Calculated properties

Formula & Symmetry & Case & experimental value & Theory & Result \\
\hline
SnGeSi4 & Imm2, #44 & - & - & GW (G₀W₀@PBEsol) & calculated band-gap energy 0.73 eV \\
cobalt bromide (CoBr2) & - & 2D sheet, ε_biax = -1.5% in plane & - & DFT-HSE06 & calculated band-gap energy 3.07 eV \\
PbSnTi2O6 & P4/mmm & - & - & DFT-r2SCAN & density 7.081 g/cc; mean nearest-neighbour (NN) spacing 2.127 Å; lattice constant a 5.558 Å; c 3.929 Å; average distance from the Sn site to its 12 nearest neighbors 2.775 Å \\
InGaN2 & P3m1 & - & In0.5Ga0.5N (alloy, wurtzite, P63mc): band gap 1.75 eV (film, 295 K, optical absorption) & GW (G₀W₀@PBE) & calculated band-gap energy 0.97 eV \\